| compound | symmetry | system | functional | remark | result | observed |
|---|---|---|---|---|---|---|
| In3S4 | No. 12 | - | r2SCAN meta-GGA | - | r2SCAN square-wire resistivity ρ (w = 8 nm, T = 300 K) 70.0 uOhm cm | - |
| Sc4GaS3 | No. 166 | (01-15)-oriented surface | r2SCAN meta-GGA | - | work function Φ 2.93 eV | - |
| ZnBeO2 | No. 122 | - | HSE06, on the structure from r2SCAN | - | high-frequency dielectric constant (HSE06) 3.41 | - |
| SrMgCl4 | No. 13 | - | r2SCAN meta-GGA | - | crystal density 2.77 g/cm^3; energy relative to competing phases 35 meV atom⁻¹; cohesion energy 3.92 eV/atom | - |
| Sr3Nb4O12 | No. 229 | - | r2SCAN meta-GGA | - | theoretical bandgap 0.00 eV | - |
| LaTb2Se4 | No. 122 | - | r2SCAN+rVV10 | - | formation energy -2.18 eV/atom | - |
| Ba2GeP2 | P21/c | - | HSE06 hybrid DFT | - | theoretical bandgap 0.95 eV | - |
| BaFeF4 | Cmc21 | - | r2SCAN meta-GGA | - | crystal density 4.93 g/cm^3; energy relative to competing phases 25 meV atom⁻¹; cohesion energy 4.99 eV/atom | density 4.74 g/cm³ |
| MgAl2GeN4 | No. 31 | (110)-oriented surface | r2SCAN meta-GGA | - | surface energy per unit area 2.06 J m-2 | - |
| LiFeP | No. 129 | gap: HSE06, wavelength: 365, period: 100, width: 30, height: 150 | r2SCAN, with independent particles | - | film n at 365 nm 2.17; film extinction coefficient at 365 nm 1.66 | - |
| MgNi2Sn2 | Pmmn | (100) surface, no spin | r2SCAN meta-GGA | - | surface energy per unit area 1.12 J m-2 | - |
| Tl2Mn3S6 | No. 12 | (001)-oriented surface | r2SCAN meta-GGA | - | work function Φ 3.71 eV | - |
| Na2Sr2Ag15 | No. 166 | - | r2SCAN meta-GGA | - | shear elastic modulus 25 GPa; elastic modulus 66 GPa | - |
| Ta2NiB2 | Immm | - | r2SCAN meta-GGA | - | energy width of the hyperbolic regime 0.00 eV; C*ab 3; CIE L* 74; CIELAB red–green component 3; CIELAB b* 1; smallest eigenvalue of the plasma frequency tensor 3.82 eV | - |
| MgSb2O4 | P42/mbc | - | strained cells' levels (r2SCAN, without spin-orbit coupling) | - | electron deformation potential 3.8 eV | - |
| Sc5Ga2Sb | No. 140 | (102)-oriented surface | r2SCAN+rVV10 | - | work function Φ 3.73 eV | - |
| Sc4Sb3Te | No. 65 | - | r2SCAN+rVV10, at 300 K with vibrations | - | V(300 K) from r2SCAN with phonon contributions 25.42 Å³ per atom | - |
| Pb2VO2(SeO3)2Cl | No. 4 | - | r2SCAN+rVV10 | - | bulk modulus B0 52 GPa | - |
| Ga2Te5 (digallium pentatelluride) | No. 12 | gap: own, wavelength: 589, thickness: 500 | r2SCAN+rVV10 with independent particles and r2SCAN+rVV10's gap, where absorption reaches 1 per μm | by direct transitions alone, 0.40 eV above the indirect gap | absorption onset (α = 1 μm⁻¹) 0.93 eV | - |
| Ti2VC3 | No. 71 | - | phonons alone in r2SCAN, at 300 K | - | electron mean free path at 300 K 4.6 nm; intrinsic (phonon-limited) resistivity ρ at 300 K 27.40 uOhm cm | - |
| Pb3O4 (trilead tetraoxide) | No. 55 | - | HSE06 hybrid DFT | - | mean atomic volume 17.5 Å³ per atom | Pb3O4 (P42/mbc): volume 18.20 Å³/atom (293 K, diffraction) |
| NaNi4(CO3)3(OH)3·3H2O | No. 173 | - | r2SCAN+U, with HSE06's ε∞ | - | static dielectric constant ε0 6.3 | - |
| B1 cadmium monoxide | - | (100)-oriented surface | r2SCAN meta-GGA | - | IP 4.98 eV | - |
| HgZn3Te4 | No. 121 | - | HSE06 hybrid DFT | - | theoretical bandgap 1.63 eV | - |